DFT results

## tetradymite-type Sb2Te2Se (R-3m), Pr on Sb's site, in the growth that favours it most
r2SCAN+rVV10 with HSE06 band edges results
formation energy in the 0 charge state with the Fermi level at the valence band maximum: 0.89 eV

## Tl3AsO4(10-10) (P63, #173), Tl termination above O and Tl, from the bulk band edges
hybrid DFT (HSE06) results
electron affinity: 2.43 eV

## Ba5SrO6 (C2/m, #12), barium vacancy migration, ion charge: 2, path: the easiest that leads in all three directions
r2SCAN on a learned potential's paths results
3D migration barrier: 1.38 eV

## Al3.75Ru0.25C3 (R-3m), random alloy
DFT (r2SCAN) results
alloy mixing energy E_mix: 80.4 meV per atom
ΔH_mix/[x(1 − x)]: 2.401 eV per shared site
total spin moment per atom: 0.00 Bohr magnetons per atom
calculated density: 3.34 g/cm^3
V/V_Vegard − 1: 0.7 %

## Sb16Se21S3 (P-1), (001) surface, ending in 4 Se over 4 Sb, from the bulk band edges
r2SCAN+rVV10 results
valence band maximum below the vacuum level: 5.32 eV

## La3Zn3Ge2SbO14(01-11) (P321, #150), O termination above Zn, from the bulk band edges
DFT (r2SCAN) results
electron affinity: 3.46 eV

## BiGa2S4 (P4/nnc), P on S's site
r2SCAN with HSE06 band edges results
E(0/1−) - E_VBM: 0.91 eV
E_CBM - E(0/1−): 2.39 eV

## α-Al2O3 (R-3c, #167), La_Al-Y_Al pair
hybrid DFT (HSE06) results
remark: some electrons of La_Al–Y_Al(-2) may be the host's own
total magnetic moment in charge state -2: 0 μB

## (GaxLu1−x)2O3 (x = 0.9375) (C2/m, #12), random alloy
hybrid DFT (HSE06) results
calculated band gap including spin-orbit coupling: 4.10 eV
calculated lowest direct bandgap: 4.29 eV

## SrMgIn3(001) (I-4m2, #119), Sr termination above In
DFT (r2SCAN) results
E_vac − EF: 2.47 eV

## Rb2PdC2(10-10) (P-3m1, #164), Rb termination above PdC2
DFT (r2SCAN) results
occupied surface-state energy relative to the VBM: 0.19 eV
tensile surface stress τ averaged over in-plane directions: 0.4 N/m

## HfZrO4 (Pc, #7), Ga_Hf-Si_Hf pair, ordered alloy
DFT (r2SCAN) results
remark: some electrons of Ga_Hf–Si_Hf(-3) may be the host's own; some electrons of Si_Hf(-2) may be the host's own
binding energy Eb (energy released on pairing) for (Ga_Hf–Si_Hf) (q = -3) from Ga_Hf (q = -1) + Si_Hf (q = -2): 0.20 eV

## BaCu2SnS4(10-10) (P3121, #152), S termination above CuS, from the bulk band edges
hybrid DFT (HSE06) results
electron affinity: 3.54 eV
observed: BaCu2SnS4 (P3121): electron affinity 3.28 eV (film, UPS and inverse photoemission)

## MnAu4 (I4/m), (101) surface, ending in Au over Au and Mn
DFT (r2SCAN) results
surface relaxation Δz of the outer Au atoms (relative to the slab center, outward positive): -0.14 Å

## Mg2Ge0.743Si0.257 (Fm-3m, #225), random alloy
hybrid DFT (HSE06) results
calculated band gap including spin-orbit coupling: 0.47 eV
smallest vertical energy gap at the Brillouin-zone points calculated: 1.94 eV
calculated bowing parameter b of the energy gap: 0.02 eV

## β-Ga2O3, vacancy-assisted diffusion of substitutional fluorine on oxygen sites, singly positive
hybrid DFT (HSE06) results
migration barrier Em in the [0 1 0] direction: 3.52 eV
highest transition-state energy among solute hops: 3.41 eV

## La6As5Se(10-1) (C2/m, #12), La6As5Se termination above La6As5Se
r2SCAN+rVV10 results
E_vac − EF: 3.14 eV

## HfSe3(10-1) (P21/m, #11), a half-occupied layer of Se termination above Hf, a half-occupied layer of Se and Se, from the bulk band edges
r2SCAN+rVV10 results
valence band maximum below the vacuum level: 5.26 eV

## WO3 (Pbcm, #57)
DFT (r2SCAN) results
nearest-neighbour bond length d(W–O): 1.77 Å

## Mn2Ge(10-10) (P63/mmc, #194), MnGe termination above 2 Mn
DFT (r2SCAN) results
E_vac − EF: 4.17 eV

## Zr3GeO8 (I-42m, #121), Ge_i
hybrid DFT (HSE06) results
E(4+/2+) - E_VBM: 3.14 eV
E_CBM - E(4+/2+): 2.58 eV
E(2+/0) - E_VBM: 3.52 eV
E_CBM - E(2+/0): 2.20 eV
E(0/2−) - E_VBM: 4.51 eV
E_CBM - E(0/2−): 1.21 eV

## YNi2Al3 (P6/mmm), dilute Pt solute
DFT (r2SCAN) results
remark: it replaces Ni
dissolution enthalpy under solute-saturated conditions: 0.31 eV
solute-induced volume change: 6.5 Å³ per solute atom

## NiTi4S8 (C2/m, #12)
DFT (r2SCAN) results
volume per atom: 17.6 A^3/atom

## InO (I4/mmm), (100) surface, ending in InO over InO, from the bulk band edges
hybrid DFT (HSE06) results
electron affinity: 3.60 eV

## Mn2CoSn3(001) (Cmmm, #65), a half-occupied layer of Sn termination above Mn2CoSn
DFT (r2SCAN) results
γ_surf: 0.95 J m⁻²

## SrCaNF (R3m), Co on Ca's site
hybrid DFT (HSE06) results
E(2+/1+) - E_VBM: 0.29 eV
E_CBM - E(2+/1+): 2.56 eV
E(1+/0) - E_VBM: 1.32 eV
E_CBM - E(1+/0): 1.53 eV
E(0/1−) - E_VBM: 2.40 eV
E_CBM - E(0/1−): 0.45 eV

## Ba3NbP3O (Pnma), (001) surface, ending in Ba3P over 2 P, from the bulk band edges
r2SCAN+rVV10 results
valence band maximum below the vacuum level: 3.34 eV

## MgxCa1−xCN2 (x = 0.733) (R-3m, #166), random alloy
hybrid DFT (HSE06) results
calculated E_gap: 5.15 eV

## BaSrHfSnO6(100) (F-43m, #216), HfSnO4 termination above BaSrO2, from the bulk band edges
hybrid DFT (HSE06) results
electron affinity: 0.56 eV

## diamond cubic Si (Fd-3m), Sb on Si's site next to interstitial Cl
hybrid DFT (HSE06) results
remark: Sb_Si–Cl_i(+2) is lower with its parts further apart
E(2+/0) - E_VBM: 0.63 eV
E_CBM - E(2+/0): 0.51 eV

## Zn3Ta2O8(001) (C2/c, #15), a half-occupied layer of Zn termination above O, O, Ta, 2 O, Zn, 2 O, Ta, O, O, 2 Zn and O, from the bulk band edges
DFT (r2SCAN) results
electron affinity: 3.50 eV

## ordered zincblende SiGe, Ru_i migration, net charge 0, unpaired electrons: 2
RPA+ on HSE06's orbitals results
remark: The search reached its limit of time before it had tried every likely hop, so a lower path is likelier than usual
3D migration barrier: 1.04 eV